Computed values

NaLiBi2O6 (#65)
functional: MACE-MPA-0 (machine-learned potential)
Voigt–Reuss–Hill shear modulus: 45.04 GPa
VRH-averaged elastic modulus E: 117.5 GPa
Poisson's ratio (Voigt–Reuss–Hill average): 0.304
vL (polycrystal): 4.927 km s⁻¹
isotropic aggregate VS: 2.615 km s⁻¹
ΘD (elastic): 363.5 K

orthorhombic FeSe2
functional: DFT (r2SCAN)
Voigt–Reuss–Hill shear modulus: 102.0 GPa
VRH-averaged elastic modulus E: 240.5 GPa
Poisson's ratio (Voigt–Reuss–Hill average): 0.179
vL (polycrystal): 6.023 km s⁻¹
isotropic aggregate VS: 3.765 km s⁻¹

K2FeCoSe4 (#5)
functional: MACE-MPA-0 (machine-learned potential)
Voigt–Reuss–Hill shear modulus: 7.19 GPa
VRH-averaged elastic modulus E: 19.12 GPa
Poisson's ratio (Voigt–Reuss–Hill average): 0.329
vL (polycrystal): 2.681 km s⁻¹
isotropic aggregate VS: 1.352 km s⁻¹
ΘD (elastic): 150.7 K

TaPtSi2 (#123)
functional: PET-OMAD-S (machine-learned potential)
Voigt–Reuss–Hill shear modulus: 55.82 GPa
VRH-averaged elastic modulus E: 153.5 GPa
Poisson's ratio (Voigt–Reuss–Hill average): 0.375
vL (polycrystal): 4.724 km s⁻¹
isotropic aggregate VS: 2.111 km s⁻¹
ΘD (elastic): 291.9 K

Na3Ag2F5 (#166)
functional: SevenNet-l3i5 (machine-learned potential)
Voigt–Reuss–Hill shear modulus: 11.79 GPa
VRH-averaged elastic modulus E: 32.72 GPa
elastic constant C11: 66.87 GPa
elastic constant C12: 33.16 GPa
elastic constant C13: 39.64 GPa
elastic constant C33: 84.78 GPa

Li2VNbO6 (R-3)
functional: DFT (PBEsol)
Voigt–Reuss–Hill shear modulus: 103.3 GPa
VRH-averaged elastic modulus E: 252.0 GPa
elastic constant C11: 288.2 GPa
elastic constant C12: 58.19 GPa
elastic constant C13: 91.59 GPa

LuScTi2O7 (#12)
functional: SevenNet-l3i5 (machine-learned potential)
Voigt–Reuss–Hill shear modulus: 44.22 GPa
VRH-averaged elastic modulus E: 119.3 GPa
max. Γ phonon freq. (computed cell): 856.8 cm⁻¹
energy relative to the ordered C2 structure: -1.140 meV atom⁻¹
Poisson's ratio (Voigt–Reuss–Hill average): 0.348
vL (polycrystal): 6.397 km s⁻¹

CoNiAl (#156)
functional: EAM (force field)
remark: doubtful: it relaxed to a cell whose proportions differ from the given one's by over 8%
Voigt–Reuss–Hill shear modulus: 37.02 GPa
VRH-averaged elastic modulus E: 97.45 GPa
elastic constant C11: 150.5 GPa
elastic constant C12: 64.06 GPa
elastic constant C13: 49.80 GPa
elastic constant C33: 167.2 GPa

ZrTiAs2 (#156), P3m1 order with 32% unlike pairs
functional: PET-OMat-S (machine-learned potential)
Voigt–Reuss–Hill shear modulus: 65.49 GPa
VRH-averaged elastic modulus E: 165.4 GPa
max. Γ phonon freq. (computed cell): 285.2 cm⁻¹
energy difference ΔE with respect to the P-6m2 arrangement having 27% dissimilar-atom pairs: 3.289 meV atom⁻¹

TiTa2NbO8 (#12)
functional: PET-OMat-S (machine-learned potential)
Voigt–Reuss–Hill shear modulus: 88.42 GPa
VRH-averaged elastic modulus E: 232.2 GPa
Poisson's ratio (Voigt–Reuss–Hill average): 0.313
vL (polycrystal): 6.646 km s⁻¹
isotropic aggregate VS: 3.467 km s⁻¹
ΘD (elastic): 506.4 K

HfSe2 (#122)
functional: PET-OMat-S (machine-learned potential)
Voigt–Reuss–Hill shear modulus: 5.26 GPa
VRH-averaged elastic modulus E: 12.72 GPa
elastic constant C11: 13.62 GPa
elastic constant C12: -0.08 GPa
elastic constant C13: 6.61 GPa
elastic constant C33: 16.88 GPa

Fe5Co4Ni (#123)
functional: EAM (force field)
Voigt–Reuss–Hill shear modulus: 62.73 GPa
VRH-averaged elastic modulus E: 168.0 GPa
elastic constant C11: 203.1 GPa
elastic constant C12: 160.1 GPa
elastic constant C13: 160.1 GPa
elastic constant C33: 203.0 GPa

In2AlAs3 (#164)
functional: PET-OMAD-S (machine-learned potential)
Voigt–Reuss–Hill shear modulus: 28.33 GPa
VRH-averaged elastic modulus E: 74.75 GPa
elastic constant C11: 106.5 GPa
elastic constant C12: 42.68 GPa
elastic constant C13: 56.32 GPa
elastic constant C33: 97.36 GPa

In3AlSb3As (#6)
functional: PET-OMat-S (machine-learned potential)
Voigt–Reuss–Hill shear modulus: 21.50 GPa
VRH-averaged elastic modulus E: 55.08 GPa

wurtzite InN (P63mc)
functional: DFT (PBE)
Voigt–Reuss–Hill shear modulus: 52.41 GPa
VRH-averaged elastic modulus E: 137.4 GPa
elastic constant C11: 198.5 GPa
elastic constant C12: 93.29 GPa
elastic constant C13: 75.84 GPa
elastic constant C33: 205.1 GPa
experimental value: C12 104 GPa (wurtzite, 300 K); InN (P63mc): C11 225 GPa (film, grazing-incidence inelastic x-ray scattering), C13 108 GPa (film, grazing-incidence inelastic x-ray scattering), C33 265 GPa (film, grazing-incidence inelastic x-ray scattering)

Sr3HfTi2O9 (P-3m1)
functional: MACE-MPA-0 (machine-learned potential)
Voigt–Reuss–Hill shear modulus: 100.7 GPa
VRH-averaged elastic modulus E: 251.6 GPa
elastic constant C11: 303.2 GPa
elastic constant C12: 102.1 GPa
elastic constant C13: 103.2 GPa
elastic constant C33: 281.8 GPa